First-principles data

formula  space group  system  experiment  theory  remark  result
RuNiSi2  P4/mmm  (110) surface, 8.2 Å film  -  SevenNet-l3i5 (machine-learned potential)  -  specific surface energy 1.1 J/m^2
LiCo2S2O2  #8  P atom occupying an O lattice site (P_{O}) (site 2 of 3), 25% P doping  -  PW91  -  electronic DOS in a window of about ±0.4 eV centered on the Fermi energy 0.582 states/eV per atom; spin polarisation near the Fermi level -8.23 %; net spin magnetic moment per cell 0.842 μB; largest local spin magnetic moment μ_spin 0.311 μB
wurtzite ZnTe  #186  (10-10) slab, slab thickness = 11.3 Å  ZnTe (P63mc): band gap = 2.3 eV (nanostructure, micro-photoluminescence of single nanowires at room temperature)  DFT (PBE)  -  calculated bandgap 1.6 eV
CdI2-type PtSe2  -  freestanding sheet, 1 monolayer  -  DFT-LDA  -  ionization energy 5.9 eV
V6As5P  #189  -  -  WC  doubtful: it includes the strain energy of another functional's geometry  enthalpy of mixing ΔH_mix from the P63/mmc end members VP and VAs 2.863 meV/atom
TiNbSi2  Immm  (010) surface, 6.7 Å film  -  vdW-DF2  -  work function φ 3.7 eV
Mn2FeSn  #40  -  -  DFT (PBEsol)  -  unit-cell edge length a 4.225 Å; unit-cell edge length b 9.309 Å; lattice parameter c 5.371 Å; volumetric mass density 8.943 g/cm^3; average distance from each atom to its closest neighbor 2.483 Å; minimum interatomic distance 2.410 Å
Al2GaP2As  #44  (010) slab, slab thickness = 17.6 Å  -  DFT (PBEsol)  -  ionization energy 5.3 eV
Ag8Br2SI5  #156  distant dopant pair  -  DFT (PBE)  doubtful: it includes the strain energy of another functional's geometry  pair association energy (negative favors association) -0.073 eV
Ni2Al3In3  #10  -  -  PET-OMat-S (machine-learned potential)  doubtful: the cell and its end members may not have kept one structure  enthalpy of mixing ΔH_mix from the R-3m end members NiAl3 and NiIn3 128.8 meV/atom
cubic ScN  -  (001) slab, slab thickness = 4.5 Å  -  rev-vdW-DF2  -  electron affinity χ 3.1 eV
CdSiNSb  #156  (11-20) slab, slab thickness = 3.9 Å  -  DFT (PBE)  -  electron affinity χ 3.3 eV
Lu4S5O  #5  -  -  PET-MAD-S 1.6 (machine-learned potential)  -  volume per atom 22 Å3/atom
BNbO4  I41/amd  -  -  r2SCAN meta-GGA  doubtful: it includes the strain energy of another functional's geometry  formation enthalpy -2.8 eV atom⁻¹
Li2AuP  #194  -  -  PET-OMat-S (machine-learned potential)  -  single-crystal elastic constant C44 21.08 GPa
hcp Pd  #194  (10-10) slab, slab thickness = 9.4 Å  Pd (fcc, Fm-3m): mean surface energy = 2.1 J/m²  MACE-MPA-0 (machine-learned potential)  -  specific surface energy 1.4 J/m^2
6H-ZnS  -  neutral native S interstitial (S_{i}), 36-atom host supercell  -  DFT (PBE)  -  maximum change in position of a host atom 0.988 Å
Pt3S2Se4  Cm  (010) surface, 5.6 Å film  -  DFT-LDA  -  calculated bandgap 0.0 eV
WMo2S6  #8  neutral missing Mo atom (v_{Mo}) (site 1 of 2), 27-atom host supercell  -  PBE+D3(BJ)  -  net spin magnetic moment per cell 0.068 μB; largest local spin magnetic moment μ_spin 0.011 μB
Cd8SeS3Te4  #156  -  -  Stillinger-Weber (force field)  -  bulk elastic modulus 48 GPa
B20 RuSi  -  neutral Si on the Ru site (Si_{Ru}), supercell size: 32 atoms, chemical potential limit: Si-rich  -  SevenNet-0 (machine-learned potential)  -  ΔEf 0.1 eV
Ti4CS  #119  (100) slab, slab thickness = 6.7 Å  -  DFT (PBE)  -  electronic DOS in a window of about ±0.2 eV centered on the Fermi energy 0.832 states/eV per atom
4H-SiC  P63mc  (10-10) surface, 8.0 Å film, hydrogen-capped  -  DFT-LDA  -  electron affinity χ 2.5 eV
Li2O  Fm-3m  (111) surface, 5.3 Å film  -  DFT (PBEsol)  -  electron affinity χ 1.0 eV
YbH2  Pnma  (001) surface, 9.8 Å film  -  DFT (PBEsol)  -  film thickness (nucleus to nucleus) 8.588 Å; minimum interatomic distance 2.159 Å
Ga2AsSb  #8  -  -  r2SCAN meta-GGA  -  volume per atom 26 Å3/atom
NbCoTe2  #14  -  -  PBE+D3(BJ)  -  electronic DOS in a window of about ±0.4 eV centered on the Fermi energy 0.823 states/eV per atom
Hf2S2TeSe  #156  -  -  optB88-vdW  doubtful  electronic DOS in a window of about ±0.4 eV centered on the Fermi energy 0.147 states/eV per atom
chalcopyrite AgGaSe2  #122  Pb atom occupying a Ga lattice site (Pb_{Ga}), 25% Pb doping  undoped AgGaSe2 (I-42d): band gap = 1.83 eV  r2SCAN meta-GGA  -  calculated widest band gap in the vicinity of the Fermi level 0.361 eV; calculated ε(lowest unoccupied) − ε(highest occupied) 0.000 eV
KO3Br  R3m  (11-20) surface, 9.1 Å film  -  DFT (PBE)  -  ionization energy 6.5 eV
InGa2SbBi2  P3m1  Ge substituting for Ga (next to 4 Bi), 1 in 8  -  r2SCAN meta-GGA  -  unit-cell edge length a 4.562 Å; lattice parameter c 11.14 Å; average distance from the impurity site to the 4 nearest atoms 2.811 Å; volumetric strain based on volume per atom 0.970 %
InSb  -  (100) slab, around 14 Å in thickness  -  PBE+D3(BJ)  -  work function φ 4.3 eV